Calculated properties

DFT-r2SCAN predicts that Y3Pt2ZnIn3 intermetallic (P-62m) has an average Bader volume per Y atom of 15.5 Å3, an average Bader volume per Pt atom of 29.0 Å3, an average Bader volume per Zn atom of 19.0 Å3 and an average Bader volume per In atom of 23.9 Å3. r2SCAN+rVV10 predicts that Co(SCN)2 (C2/m) has a largest magnetic moment from the spin density integrated over an atomic sphere of 2.38 μ_B. In the lab, it shows an ordered moment of 3.02 μB (for Co, 1.5 K, neutron powder diffraction). DFT-r2SCAN gives TaCo4Zn (F-43m) an unscreened free-carrier plasma energy ħω_p of 3.37 eV, an energy of the lowest-lying plasmon of 16.34 eV, a localised surface plasmon Q factor (−ε1/ε2) for 633 nm light of 0.14, a solar energy absorption of an opaque layer of 38 %, a visible light transmittance of a 10 nm film of 20 % and an average interband ε₂ between 800 and 2500 nm of 54. r2SCAN + SOC predicts that CaNb2O3(PO4)2 (C2/c) has a valence-band spin splitting Δv of 0.00 meV, a valence-band linear Rashba/Dresselhaus spin-splitting coefficient of 0.00 eV Å, a conduction-band spin splitting Δc of 0.00 meV and a linear spin-splitting coefficient of the conduction band of 0.00 eV Å.